formula	symmetry	system	functional	remark	result	observed
In2SnBr2I4	#12	-	hybrid DFT (HSE06)	-	E_form -0.61 eV per atom	-
C14H14Cl2N2OHg	P-1	on the lattice of C14H14Cl2N2OZn	DFT (LDA)	-	computed minimum vertical band gap 1.994 eV	-
SrVF6	#166	ferromagnetic (10-11) sheets with alternating magnetization	DFT (r2SCAN)	-	magnetic moment 0.00 μB/atom	-
Hf2Zr2O	P4/mmm	-	hybrid DFT (HSE06)	doubtful: it includes the strain energy of another functional's geometry	E_form -1.13 eV per atom	-
Pd2InTe	P-6m2	-	OFR2	-	DOS within ~0.2 eV of EF 0.533 states/eV per atom; average band velocity magnitude at EF 5.034 10⁵ m/s	-
In2GaAlN4	#156	-	PET-OMAD-S (machine-learned potential)	-	G_VRH 68.47 GPa; Hill-averaged Young's modulus 178.8 GPa; stiffness matrix element C11 245.0 GPa; stiffness matrix element C12 106.5 GPa; stiffness matrix element C13 92.93 GPa; stiffness matrix element C33 306.9 GPa	-
hexagonal PtSn	-	-	r²SCAN+SOC	-	E_form -0.57 eV per atom	formation enthalpy -117 kJ/mol (give or take 0.022, at 298 K, by direct calorimetry)
CoPt2Ni5	#139	-	DFT (LDA)	-	computed bandgap 0.00 eV	-
Pd2CuIn	#123	biaxially strained by -2% in the (110) plane	DFT (r2SCAN)	-	DOS within ~0.2 eV of EF 0.206 states/eV per atom; average band velocity magnitude at EF 6.563 10⁵ m/s; strain energy per atom 9.217 meV per atom; direction-averaged in-plane stress σip (positive for tension) -4.847 GPa	-
In7PAs2Sb4	#160	-	DFT (PBEsol)	-	E_form -0.09 eV per atom	-
In2SSe2	#9	-	PET-OMat-S (machine-learned potential)	-	G_VRH 11.24 GPa; Hill-averaged Young's modulus 27.88 GPa; ν_VRH 0.241; longitudinal sound speed in the polycrystalline material 2.677 km s⁻¹; isotropic aggregate VS 1.564 km s⁻¹; Debye temperature (elastic) 165.6 K	-
CdHgSSe	#156	biaxially strained by -1.6% in the (0001) plane	PBEsol+D3(BJ)	without LO-TO splitting	highest-frequency Γ mode without LO–TO splitting 280 cm⁻¹	-
Sc5FePd4	#123	-	SevenNet-l3i5 (machine-learned potential)	without LO-TO splitting	highest-frequency Γ mode without LO–TO splitting 267 cm⁻¹	-
NaOsOBr4	#12	-	TASK	doubtful: the average over energy may be far from the value at the Fermi level itself, and can even change the other way	DOS within ~0.2 eV of EF 0.827 states/eV per atom	-
LiZrPd2	#194	-	r²SCAN+SOC	-	cell volume per atom 16.6 A^3/atom	-
tetragonal SnO	-	+2.4% [110] uniaxial strain	r²SCAN+D3(BJ)	-	a 3.840 Å; lattice parameter c 4.746 Å; theoretical density 6.393 g/cm3; mean distance to the closest neighbouring atom 2.228 Å; distance from oxygen to the closest atom in its first coordination shell 2.228 Å; maximum distance from O to its first-shell neighbors 2.228 Å	unstrained SnO (tetragonal PbO (B10) type, P4/nmm): a = 3.804, c = 4.826 Å; unstrained SnO (tetragonal, PbO (red) type, P4/nmm): density 6.25 g/cm³
Hf3Zr3PdSb2	P-62m	-	vdW-DF-C09	-	DOS within ~0.2 eV of EF 0.667 states/eV per atom	-
CoCuAgAl3	I4/mmm	-	DFT (r2SCAN)	-	cell volume per atom 13.4 A^3/atom	-
Y2Cr2CSi2	#12	-	DFT (r2SCAN)	-	a 10.54 Å; length of lattice vector b 3.722 Å; lattice parameter c 6.972 Å; theoretical density 5.222 g/cm3; mean distance to the closest neighbouring atom 2.233 Å; interaxial angle β in the conventional cell 125.6 °	-
Au2HgSiS3Se	#8	-	DFT (r2SCAN)	-	computed minimum vertical band gap 0.683 eV	-
CrCo7	#123	-	vdW-DF-cx	doubtful	magnetic moment 0.92 μB/atom	-
Mg3IrO6	#148	-	revTPSS	-	DOS within ~0.4 eV of EF 0.623 states/eV per atom	-
VNi2Si	#11	-	DFT (r2SCAN)	-	cell volume per atom 11.4 A^3/atom	-
ZrTiGe2O8	#82	-	hybrid DFT (HSE06)	doubtful	me* 8.56 m₀	-
SrRu2Ga5	Immm	-	hybrid DFT (HSE06)	-	B0 75 GPa	-
Mg2CdZn2Te5	#119	-	PET-MAD-S 1.6 (machine-learned potential)	-	minimum optical phonon frequency ω_min at the Γ point (imaginary modes negative) 34.11 cm⁻¹	-
MoRu5	Cmmm	-	DFT (PBEsol)	-	E_form 0.06 eV per atom	-
Co3Au7	#12	-	DFT (PBEsol)	-	E_form 0.22 eV per atom	-
Al7As4Sb3	#146	-	HLE17	-	computed bandgap 1.89 eV	Al7As4Sb3 (alloy, F-43m): band gap 1.64 eV (film, photocurrent spectrum)
PbGe2Cl6	#12	-	DFT (r2SCAN)	-	average first-shell bond length around the Cl site 2.346 Å	-
Hf4C3O	#65	-	DFT (PBEsol)	-	Debye temperature (elastic) 530.8 K	-
Ni3Se4	R-3m	-	rev-vdW-DF2	-	DOS within ~0.2 eV of EF 0.437 states/eV per atom	-